First-principles data

According to r2SCANh+SOC, In3Ga5P2As6 (R3m) (at p = 1 GPa) has a calculated lowest direct band-gap energy E_dir of 0.772 eV.
At the SevenNet-0 (machine-learned potential) level, MgCdS2 (R-3m) shows a lowest zone-center optical phonon frequency (negative if imaginary) of 56.70 1/cm.
At the SCAN level, Ag2ThBr6 (P-31m) shows an effective mass of electrons of 0.40 m_0.
According to r²SCAN, BaSrCa2Sn2 (Pmn2_1) has a ΔEf of -0.8 eV/atom.
According to HSE06, TaVNbRu (P4mm) (using the TaVMoRu cell parameters) has a calculated band gap of 0.0 eV.
At the r²SCAN level, MoTaN (P4/nmm) shows a ρ_calc of 12.72 g/cm³, an average nearest-neighbor distance of 2.164 angstrom, a lattice constant a of 3.064 angstrom, a c lattice constant of 8.089 angstrom and a mean distance d_avg of the 5 nearest atoms from the Mo site of 2.201 angstrom. In the lab, it shows a = 3.081, c = 7.8 Å (diffraction).
According to HISS+SOC, TaRh4Al5 (P4/mmm) (using the TaNi4Al5 cell parameters) has a DOS near EF (about ±0.2 eV) of 0.213 states/eV per atom.
According to HSE06, SnPb5Si2 (I-4) has a DOS near EF (about ±0.2 eV) of 0.114 states/eV per atom.
At the r2SCAN+D3(BJ)-ATM level, CaGaAsO (P63mc) (on the lattice of CaAlAsO) (remark: without LO-TO splitting) shows a highest phonon wavenumber at q = 0 (without LO–TO splitting) of 656 1/cm.
According to PET-OMAD-S (machine-learned potential), LaInAlGe2 (P3m1) has an average volume per atom of 24 Å³/atom.
According to PBEsol, Nb2Ru (Fmmm) has a DOS near EF (about ±0.4 eV) of 0.888 states/eV per atom and a largest normal-mode wavenumber at the simulation cell's Brillouin-zone center of 258.7 1/cm.
At the PBEsol level, MgZn3Se4 (R3m) (using the CdZn3Se4 cell parameters) shows a calculated lowest direct band-gap energy E_dir of 1.308 eV.
At the PBEsol level, In2GaAlP3As (Cm) shows a lowest zone-center optical phonon frequency (negative if imaginary) of 60.77 1/cm.
At the r²SCAN level, CdSe (R3m) (ε_[1-100] = -2%, uniaxial) (remark: without LO-TO splitting) shows a highest phonon wavenumber at q = 0 (without LO–TO splitting) of 199 1/cm.
At the TASK level, CaAl2C2 (P-3m1) shows an effective mass of electrons of 0.38 m_0.
According to HSE12, MgMoPt6 (P4/mmm) has a calculated band gap of 0.0 eV.